Simulation summary

crystal  symmetry  system  method  remark  result  measured
Y3CTe  No. 63  (010)-oriented surface  DFT-r2SCAN  -  surface energy per unit area 0.62 J/m2  -
BaPdPtSb2  No. 139  -  DFT-r2SCAN  -  V/N 24.7 Å^3/atom  -
Ni2V2O7  P21/c  -  r2SCAN+U  -  V/N 11.4 Å^3/atom  volume = 11.33 Å³/atom (diffraction)
HfTa2C3  No. 164  spin-orbit: if heavy  the Boltzmann equation for a metal (on r2SCAN's electron-phonon coupling, with PBEsol's spin-orbit correction)  -  resistivity due to electron-phonon scattering at 300 K 21.45 micro-ohm cm; phonon-limited resistivity at 300 K along the most conductive direction (r2SCAN, with any spin-orbit correction) 21.25 micro-ohm cm; resistivity anisotropy ρ_max/ρ_min (r2SCAN, with any spin-orbit correction) 1.03; r2SCAN electron mean free path at 300 K, including any spin-orbit correction 5.3 nm; τ_Drude (300 K, r2SCAN, SOC-corrected where applicable) 6.0 fs; electrical resistivity of a square nanowire 8 nm wide at 300 K (r2SCAN, with any SOC correction) 34.5 micro-ohm cm  -
Ag2InGaS4  No. 82  -  Boltzmann equation in the hybrid HSE06  -  max-to-min anisotropy ratio of the phonon thermal conductivity at 300 K from HSE06 BTE calculations 1.08; HSE06-BTE phonon thermal conductivity at 300 K, minimised over all directions 1.31 W/(m·K); mean relative phonon linewidth at 300 K (HSE06) 3.3 %; average κ_L at 300 K (HSE06, BTE) 1.39 W/(m·K)  -
Chevrel phase LiMo6Se8  R-3  (2-1-13) surface  DFT-r2SCAN  perhaps lowered by a distortion  surface energy per unit area 0.39 J/m2  -
chalcopyrite MgSiAs2  I-42d  temperature: 600, carriers: electrons, doping: 19  DFT-r2SCAN  -  AMSET electron mobility along the second-best axis at 600 K 112 cm² V⁻¹ s⁻¹; Fröhlich scattering fraction for electrons in the impurity-free crystal at 600 K 94 %; 1/τ_POP (electrons, pure crystal, 600 K) 40.0 per ps; μ_n from AMSET at 600 K and 10¹⁹ electrons/cm³ 74 cm² V⁻¹ s⁻¹; electron conductivity σ_n at 600 K (10¹⁹ electrons/cm³, AMSET) 118 S/cm; peak n-type thermoelectric power factor S²σ at 600 K along the most favorable axis, from AMSET 18.4 μW/(cm K²)  -
Al2SnO4F2  Pnma  -  DFT-HSE06  -  formation enthalpy -2.78 eV atom⁻¹  -